DFT results

Task: estimate the HSEsol result for FeRuPt4Ni4 (P4mm) (+0.75% biaxial strain in the (110) plane).
Answer: calculated bandgap energy 0.00 eV

Task: estimate the DFT-HSE06 result for In2Ge2S7 (C2/m).
Answer: calculated bandgap energy 0.78 eV

Q: What does evGW@r²SCAN give for MgNa2SnS4 (P-42m) (on the lattice of MgAg2SnS4)?
A: The calculated bandgap energy is 4.43 eV.

Task: estimate the DFT-PBEsol result for trititanium aluminide (Pm-3n).
Answer: calculated bandgap energy 0.00 eV
In experiments on Ti3Al (P63/mmc), the band gap is 0 eV (metallic, no gap).

Task: estimate the DD-PBE0 result for Li6PO5I (F-43m) (+2% biaxial strain in the (001) plane).
Answer: calculated bandgap energy 8.03 eV

Q: What does DFT-PBEsol give for Ca2CoZn2 (Immm)?
A: The calculated bandgap energy is 0.00 eV.

Q: What does BEEF-vdW give for HfTa2Pt2S10 (C2/m) (+4.5% biaxial strain in the (001) plane)?
A: The calculated bandgap energy is 0.00 eV.

Q: What does DFT-HSE06 give for Ag2In2STe3 (C2) (at 6 GPa)?
A: The calculated bandgap energy is 1.45 eV.

Task: estimate the OFR2 result for Sc3Ni2Ag (P4/mmm) (+2.4% biaxial strain in the (100) plane, other dimensions held).
Answer: calculated bandgap energy 0.00 eV

Q: What does optB88-vdW give for bismuth cobaltite (R3m)?
A: The calculated bandgap energy is 0.00 eV.
Measurements on BiCoO3 (tetragonal perovskite, P4mm) find a band gap of 1.7 eV (powder, soft X-ray emission and absorption).

Task: estimate the N12 result for C2H4N2NiO4 (P21/c) (remark: not the ground state).
Answer: calculated bandgap energy 1.00 eV

Q: What does HSE12 give for TiAu4 (I4/m) (+1.5% uniaxial strain along [110])?
A: The calculated bandgap energy is 0.00 eV.

Task: estimate the GW (G0W0 from PBEsol) result for Cu2ZnSiS3Te (P1).
Answer: calculated bandgap energy 1.23 eV

Task: estimate the DFT-HSE06 result for LaTeSe2O (P4/nmm) (+0.75% biaxial strain in the (001) plane).
Answer: calculated bandgap energy 0.00 eV

Task: estimate the DFT-HSE06 result for Pd2Te3 (R-3m).
Answer: calculated bandgap energy 0.00 eV

Task: estimate the DFT-HSE06 result for CuCr5Se8 (F-43m) (+1.2% biaxial strain in the (001) plane).
Answer: calculated bandgap energy 0.00 eV

Q: What does DFT-PBEsol give for Mn4ZnGaN2 (P-6m2)?
A: The calculated bandgap energy is 0.00 eV.

Task: estimate the MN12-SX result for CSi3 (P3m1).
Answer: calculated bandgap energy 0.00 eV

Q: What does DFT-PBEsol give for Gd2CN2O2 (P-3m1) (+0.75% biaxial strain in the (0001) plane)?
A: The calculated bandgap energy is 2.77 eV.

Task: estimate the DFT-PBEsol result for CaAuHg3 (I4mm) (on the lattice of CaAuZn3).
Answer: calculated bandgap energy 0.00 eV

Q: What does DSH give for SiCl2F3I (Cmce) (at 2 GPa)?
A: The calculated bandgap energy is 5.06 eV.

Task: estimate the DFT-r2SCAN result for Pt3ZnPbSb (Amm2).
Answer: calculated bandgap energy 0.00 eV

Task: estimate the PBE0 result for Sn4S6SeTe (R3m) (+3.6% shear strain between [11-20] and [0001]).
Answer: calculated bandgap energy 1.64 eV

Q: What does DFT-r2SCAN give for IrCoAl2 (P4/mmm) (on the lattice of IrCoGa2)?
A: The calculated bandgap energy is 0.00 eV.